Computed values

According to r2SCAN meta-GGA, monoclinic BaBrO2(ClO2) (space group Cm) has a volume of 17.9 Å³ per atom.
According to r2SCAN meta-GGA, rhombohedral Ti2O (dititanium oxide) (space group R-3m) has a volume of 12.1 Å³ per atom.
According to r2SCAN meta-GGA, sodalite-type Cd4Al6O12Te has a volume of 15.7 Å³ per atom.
According to r2SCAN+rVV10, RuBi4I2 (space group I4/m) has a volume of 34.3 Å³ per atom.
According to r2SCAN+D4, trigonal RhPt2Bi3 (space group P3m1) has a volume of 23.3 Å³ per atom.
According to r2SCAN meta-GGA, orthorhombic KGaSnO4 (space group Pmmn) has a volume of 14.8 Å³ per atom.
According to r2SCAN meta-GGA, tetragonal LaZn3Al (space group I-4m2) has a volume of 19.6 Å³ per atom.
According to r2SCAN+D4, CuHgSCl (space group Pmma) has a volume of 22.3 Å³ per atom. When CuHgSCl (Pbam) is measured, the volume is 22.36 Å³/atom (diffraction).
At the r2SCAN meta-GGA level, Ca2AuPb (space group P4/mmm) shows a volume of 26.5 Å³ per atom.
According to r2SCAN meta-GGA, trigonal RuOsB2 (space group P-3m1) has a volume of 10.2 Å³ per atom.
According to r2SCAN+rVV10, monoclinic AgGaTeSe (space group Cc) has a volume of 27.2 Å³ per atom.
At the r2SCAN meta-GGA level, Ca2LaAlO5 (space group P4mm) shows a volume of 12.7 Å³ per atom.
According to r2SCAN+D4, ScO(OH) (space group P63mc) (no spin) has a volume of 10.4 Å³ per atom.
At the r2SCAN meta-GGA level, HoCuAgIn (space group F-43m) shows a volume of 19.2 Å³ per atom.
At the r2SCAN meta-GGA level, PrPdP (space group P63/mmc) shows a volume of 20.6 Å³ per atom.
According to r2SCAN meta-GGA, orthorhombic KWSbO6 (space group Imma) has a volume of 15.0 Å³ per atom.
According to r2SCAN+rVV10, rhombohedral TlTa2S4 (space group R-3m) has a volume of 20.8 Å³ per atom.
According to r2SCAN+rVV10, orthorhombic K3PdF5 (space group Pnma) has a volume of 17.8 Å³ per atom.
At the r2SCAN meta-GGA level, hexagonal Th2AgSi3 (space group P-6m2) shows a volume of 21.4 Å³ per atom.
According to r2SCAN meta-GGA, Heusler DyPd2Sn has a volume of 19.1 Å³ per atom. When it is measured, the volume is 18.97 Å³/atom (diffraction).
According to r2SCAN meta-GGA, orthorhombic Li6GeSi (space group Imma) has a volume of 15.0 Å³ per atom.
At the r2SCAN meta-GGA level, orthorhombic Na2SrZnSb2 (space group Pmn21) shows a volume of 28.9 Å³ per atom.
According to r2SCAN meta-GGA, tetragonal Hg2SnF6 (space group I4/mmm) has a volume of 14.8 Å³ per atom.
At the r2SCAN meta-GGA level, ScGeH (space group I41/amd) shows a volume of 13.2 Å³ per atom.